Calculated properties

Co2InO6V in Cmcm was studied in PBE+U, where its largest local spin magnetic moment μ_spin equals 2.710 μ_B.
Within PBE+U, Ba2CuFe2O5 in Immm is found to have a largest local spin magnetic moment μ_spin of 3.660 μ_B.
HfO4V in Cm was studied in mBJ, where its largest local spin magnetic moment μ_spin equals 0.908 μ_B.
vanadium(IV) selenide in P-3m1 was studied in LDA (remark: doubtful), where its largest local spin magnetic moment μ_spin equals 0.000 μ_B.
Within GGA-PBEsol, Ba2LaO6Ru in P-1 (ε_[100] = +1%, uniaxial) is found to have a largest local spin magnetic moment μ_spin of 1.948 μ_B, an energy difference ΔE with respect to the unstrained lattice of 0.061 meV per atom and a uniaxial stress (tension positive) of 0.198 GPa. When unstrained Ba2LaO6Ru (P-1) is measured, the ordered moment is 1.96 μB (powder, for Ru, neutron diffraction).
YCrO3 in R-3c (-0.5% biaxial strain in the (0001) plane) was studied in LDA, where its largest local spin magnetic moment μ_spin equals 2.457 μ_B. Experimentally, YCrO3 (Pnma) has an ordered moment of 2.45 μB (for Cr, at 12 K, by neutron diffraction, on a powder).
Within GGA-PBE, Hf2NbO8Ti in Cmm2 is found to have a largest local spin magnetic moment μ_spin of 0.452 μ_B.
F6Hg2Mn in P42/mnm was studied in PBE+U, where its largest local spin magnetic moment μ_spin equals 4.660 μ_B.